DFT results

According to DFT (r2SCAN), Y2Be2GeO7 [P-421m] (at 600 K) has a κ_ph of 2.9 W/m·K, a lattice contribution to thermal conductivity in the isotopically pure limit of 2.9 W/m·K, a phonon thermal conductivity for a grain size of 100 nm of 2.4 W/m·K, a lattice thermal diffusivity α_L of 0.86 mm²/s, a volumetric specific heat at constant volume of 3.38 MJ/(m³ K) and a heat-capacity-weighted phonon–phonon linewidth in per cent of frequency of 4.5. At the DFT (r2SCAN) level, ZnTa2O6 [P321] (at 300 K) shows a κ_ph ∥ a of 4.5 W/m·K, a phonon thermal conductivity along b of 4.5 W/m·K and a κ_L along c of 6.1 W/m·K. At the r²SCAN+rVV10 level, KYGeS4 [P21] (at 300 K) shows a κ_ph ∥ a of 1.6 W/m·K, a phonon thermal conductivity along b of 1.4 W/m·K and a κ_L along c of 0.70 W/m·K. According to DFT (r2SCAN), La2O2Se [P63/mmc] (at 600 K) has a κ_ph ∥ a of 4.7 W/m·K, a phonon thermal conductivity along b of 4.7 W/m·K and a κ_L along c of 3.3 W/m·K. According to r²SCAN+rVV10, AgAlTeSe [I2₁2₁2₁] (300 K) has a κ_ph of 0.65 W/m·K, a lattice contribution to thermal conductivity in the isotopically pure limit of 0.65 W/m·K, a phonon thermal conductivity for a grain size of 100 nm of 0.55 W/m·K, a lattice thermal diffusivity α_L of 0.45 mm²/s, a volumetric specific heat at constant volume of 1.43 MJ/(m³ K) and a heat-capacity-weighted phonon–phonon linewidth in per cent of frequency of 4.9. According to DFT (r2SCAN), BiNiIO₆ [P-31c] (600 K) has a κ_ph ∥ a of 2.7 W/m·K, a phonon thermal conductivity along b of 2.7 W/m·K and a κ_L along c of 2.3 W/m·K. At the DFT (r2SCAN) level, lanthanum copper oxide (LaCuO₃) [R-3c] (300 K) shows a κ_ph of 3.3 W/m·K, a lattice contribution to thermal conductivity in the isotopically pure limit of 3.3 W/m·K, a phonon thermal conductivity for a grain size of 100 nm of 3.0 W/m·K, a lattice thermal diffusivity α_L of 1.1 mm²/s, a volumetric specific heat at constant volume of 2.97 MJ/(m³ K) and a heat-capacity-weighted phonon–phonon linewidth in per cent of frequency of 3.2. According to r²SCAN+rVV10, bismuth selenide (Bi₂Se₃) [P-3m1] (300 K) has a κ_ph ∥ a of 2.9 W/m·K, a phonon thermal conductivity along b of 2.9 W/m·K and a κ_L along c of 0.74 W/m·K. In the lab, Bi2Se3 (R-3m) shows a thermal conductivity of 2.39 W/(m K) (in the basal plane, 300 K, less the electrons' part, lattice part) and a thermal conductivity of 2.4 W/(m K) (298 K). According to r²SCAN+U, SrFe₂(SeO₃)₄ [P2/m] (600 K) has a κ_ph ∥ a of 1.5 W/m·K, a phonon thermal conductivity along b of 2.3 W/m·K and a κ_L along c of 1.6 W/m·K. According to DFT (r2SCAN), intermetallic Fe₃Ga₄ [C2/m] (600 K) (remark: metallic, and in good metals electrons carry most of the heat; the lattice part leaves out scattering by electrons, so may be too high) has a κ_ph of 1.3 W/m·K, a lattice contribution to thermal conductivity in the isotopically pure limit of 1.3 W/m·K, a phonon thermal conductivity for a grain size of 100 nm of 1.2 W/m·K, a lattice thermal diffusivity α_L of 0.45 mm²/s, a volumetric specific heat at constant volume of 2.97 MJ/(m³ K) and a heat-capacity-weighted phonon–phonon linewidth in per cent of frequency of 4.7. At the DFT (r2SCAN) level, magnesium silicon phosphide (MgSiP₂) [Pna2₁] (600 K) shows a κ_ph of 9.8 W/m·K, a lattice contribution to thermal conductivity in the isotopically pure limit of 9.9 W/m·K, a phonon thermal conductivity for a grain size of 100 nm of 5.4 W/m·K, a lattice thermal diffusivity α_L of 5.2 mm²/s, a volumetric specific heat at constant volume of 1.88 MJ/(m³ K) and a heat-capacity-weighted phonon–phonon linewidth in per cent of frequency of 1.5. At the DFT (r2SCAN) level, ScTaP [Pnma] (at 300 K) (remark: metallic, and in good metals electrons carry most of the heat; the lattice part leaves out scattering by electrons, so may be too high) shows a κ_ph ∥ a of 14 W/m·K, a phonon thermal conductivity along b of 20 W/m·K and a κ_L along c of 14 W/m·K.